{"compound": "W3ReS8", "space_group": "P-6m2", "system": "at 1.5 GPa", "method": "DFT (r2SCAN)", "DOS near EF (about ±0.4 eV) [states/eV per atom]": 0.249}
{"compound": "BiIn2SbTe6", "space_group": "R3m", "system": "(001) in-plane biaxial strain of +2%", "method": "PBE+D3(BJ)", "mean atomic volume [Å^3/atom]": 32}
{"compound": "Ni2PdPt", "space_group": "P4mm", "method": "DFT (PBE)", "ħω_p,c [eV]": 5.207, "direction-averaged ρλ [10⁻¹⁶ Ω m²]": 6.777, "(ρλ)_ab [10⁻¹⁶ Ω m²]": 6.114, "ρλ product along [001] [10⁻¹⁶ Ω m²]": 8.651}
{"compound": "HfZrO4", "space_group": "Pmmn", "system": "-1.6% uniaxial strain along [100]", "method": "DFT (PBEsol)", "remark": "doubtful", "reciprocal of the direction-averaged inverse hole effective mass [m0]": 1.152}
{"compound": "chalcopyrite AgInS2", "space_group": "I-42d", "system": "(110) in-plane biaxial strain of -3%", "method": "r2SCAN+rVV10", "me* [m0]": 0.13}
{"compound": "In4AlBN6", "space_group": "P3m1", "method": "PBE0@PBE", "calculated band gap [eV]": 1.7}
{"compound": "Li2NbS6Ta", "space_group": "R3", "method": "DFT (PBE)", "remark": "doubtful: it includes the strain energy of another functional's geometry", "E_f [eV atom⁻¹]": -1.1}
{"compound": "AuC4CoRb4", "space_group": "P-3m1", "method": "MACE-MPA-0 (machine-learned potential)", "E_f [eV atom⁻¹]": 0.1}
{"compound": "Na4SrSe2F2", "space_group": "P4/mmm", "method": "PBE+D3(BJ)", "frequency of the lowest Γ-point optical mode (negative values denote imaginary frequencies) [cm^-1]": -25.87}
{"compound": "O4Sn3Zn", "space_group": "Pmm2", "method": "PBE0@PBE", "calculated minimum direct band gap [eV]": 3.039}
{"compound": "Cu2CN2", "space_group": "I4/mmm", "method": "MACE-MPA-0 (machine-learned potential)", "mean atomic volume [Å^3/atom]": 12}
{"compound": "Ge2SbScTe5", "space_group": "P3m1", "method": "r2SCAN+rVV10", "length of lattice vector a [Å]": 4.199, "cell length c [Å]": 17.06, "D_calc [g/cm3]": 6.056, "average distance from each atom to its closest neighbor [Å]": 2.918}
{"compound": "hcp Zn", "space_group": "P63/mmc", "system": "at 10 GPa", "method": "DFT (PBE)", "calculated band gap [eV]": 0.0, "expt.": "Zn (P63/mmc) at ambient pressure: band gap = 0 eV (a metal, no gap)"}
{"compound": "ordered PdSi0.25Ge0.75", "space_group": "Pm", "method": "PET-OMat-S (machine-learned potential)", "E_f [eV atom⁻¹]": -0.5}
{"compound": "AgCl2Na", "space_group": "P4/mmm", "method": "DFT (PBEsol)", "E_f [eV atom⁻¹]": -1.1}
{"compound": "NbReSe8W2", "space_group": "P3m1", "method": "PBE+D3(BJ)", "mean atomic volume [Å^3/atom]": 20}
{"compound": "CoNiSi", "space_group": "F-43m", "method": "DFT (PBEsol)", "elastic stiffness c44 [GPa]": 17.42, "Poisson's ratio from the Hill-averaged bulk and shear moduli": 0.457, "polycrystalline longitudinal sound velocity [km s⁻¹]": 5.502}
{"compound": "BeS5TeZn5", "space_group": "P3m1", "method": "PW91", "remark": "doubtful: it includes the strain energy of another functional's geometry", "E_f [eV atom⁻¹]": -0.8}
{"compound": "ordered Mg0.25Zn0.75O", "space_group": "P3m1", "system": "uniaxial strain ε = +2% along [0001]", "method": "DFT (PBEsol)", "elastic strain energy [meV atom⁻¹]": 1.907, "uniaxial stress (+ tensile, − compressive) [GPa]": 2.795}
{"compound": "GeO6Si2", "space_group": "C222", "system": "(010) in-plane biaxial strain of +1%", "method": "mBJ", "remark": "doubtful", "reciprocal of the direction-averaged inverse hole effective mass [m0]": 3.810}
{"compound": "Nb3S7TaTe", "space_group": "Cm", "method": "r2SCAN+D3(BJ)", "DOS near EF (about ±0.4 eV) [states/eV per atom]": 0.599}
{"compound": "anatase TiO2", "space_group": "I41/amd", "method": "DFT (PBE)", "relative energy vs. the P3121 polymorph [meV atom⁻¹]": -40.86}
{"compound": "Cr3InO8Zn", "space_group": "P63mc", "method": "PBE+U", "largest on-site spin moment [μB]": 2.610}
{"compound": "BaO6PbSn2", "space_group": "I4mm", "system": "lattice fixed to that of BaPbTi2O6", "method": "DFT-LDA", "remark": "doubtful", "reciprocal of the direction-averaged inverse hole effective mass [m0]": 0.999}